Simulation summary

Task: estimate the r2SCAN result for Pd6SiGe2 (P-6, No. 174) (remark: doubtful: it includes the strain energy of another functional's geometry).
Answer: formation energy from the elements -0.57 eV/atom

Task: estimate the RPBE result for In2AlGa2As4Sb (Cm) (remark: doubtful: it includes the strain energy of another functional's geometry).
Answer: formation energy from the elements -0.25 eV/atom

Q: What does SevenNet-0 (machine-learned potential) give for HgZn5Te6 (Cm)?
A: The formation energy from the elements is -0.44 eV/atom.

Q: What does r2SCAN give for WMo2Si6 (C222, No. 21) (remark: doubtful: it includes the strain energy of another functional's geometry)?
A: The formation energy from the elements is -0.37 eV/atom.

Q: What does PET-MAD-S 1.6 (machine-learned potential) give for hexagonal Na3P?
A: The formation energy from the elements is -0.47 eV/atom.
In experiments on Na3P (P63/mmc), the formation enthalpy is -32 kcal/mol, or -0.347 eV/atom (Na3As type).

Q: What does PBE give for FeNi2 (I4/mmm, No. 139)?
A: The formation energy from the elements is -0.05 eV/atom.

Task: estimate the PET-OMAD-S (machine-learned potential) result for InAlAsP (Cm, No. 8).
Answer: formation energy from the elements -0.33 eV/atom

Q: What does PBE give for ZnIn3Al6 (P1)?
A: The formation energy from the elements is 0.11 eV/atom.

Q: What does PBEsol give for SnGeSi4O12 (C2, No. 5)?
A: The formation energy from the elements is -2.39 eV/atom.

Q: What does r2SCAN+rVV10 give for NbSe2 (P63/mmc, No. 194)?
A: The formation energy from the elements is -0.99 eV/atom.

Q: What does PBEsol give for ordered Sn0.25Si0.75 (P3m1, No. 156) (remark: doubtful: it includes the strain energy of another functional's geometry)?
A: The formation energy from the elements is 0.15 eV/atom.

Task: estimate the PET-MAD-S 1.6 (machine-learned potential) result for a 2D slab of Hf3SeS5.
Answer: formation energy from the elements -1.77 eV/atom

Q: What does PBE give for TiMo (Cmmm, No. 65)?
A: The formation energy from the elements is -0.08 eV/atom.

Task: estimate the PBEsol result for MoO2 (Fd-3m, No. 227).
Answer: formation energy from the elements -1.66 eV/atom
In experiments on MoO2 (P21/c), the formation enthalpy is -588.9 kJ/mol (298 K).

Q: What does LDA give for ordered InSb0.75As0.25 (P-43m, No. 215) (remark: doubtful: it includes the strain energy of another functional's geometry)?
A: The formation energy from the elements is -0.07 eV/atom.

Q: What does BLYP give for a 2D slab of HfSnN2Cl2?
A: The formation energy from the elements is -0.94 eV/atom.

Q: What does r2SCAN give for NbSn2S4Se2 (Cm) (remark: doubtful: it includes the strain energy of another functional's geometry)?
A: The formation energy from the elements is -0.62 eV/atom.

Task: estimate the MACE-MPA-0 (machine-learned potential) result for Li2Sr2CTe (Pmn21) (remark: doubtful: it relaxed to a cell whose proportions differ from the given one's by over 8%).
Answer: formation energy from the elements -0.31 eV/atom

Q: What does rSCAN give for Y2Sc2InN5 (R-3m) (remark: doubtful: it includes the strain energy of another functional's geometry)?
A: The formation energy from the elements is -1.65 eV/atom.

Task: estimate the PET-MAD-S 1.6+D3(BJ) (machine-learned potential) result for PbCa2F6 (P-3m1, No. 164).
Answer: formation energy from the elements -3.72 eV/atom

Q: What does revPBE give for CrB-type CaSi (Cmcm) (remark: doubtful: it includes the strain energy of another functional's geometry)?
A: The formation energy from the elements is -0.51 eV/atom.
Measurements on CaSi (Cmcm) find a formation enthalpy of -99.2 kJ/mol, or -0.514 eV per atom (give or take 0.023, at 298 K, from vapour pressures by Knudsen effusion).

Task: estimate the LDA result for Sn2GeSi3N8 (Pm, No. 6).
Answer: formation energy from the elements -0.74 eV/atom

Task: estimate the PET-OMat-S (machine-learned potential) result for Na2TaNbS6 (R3, No. 146).
Answer: formation energy from the elements -0.91 eV/atom

Task: estimate the revPBE+D3(BJ) result for GaInS3 (R-3).
Answer: formation energy from the elements -0.71 eV/atom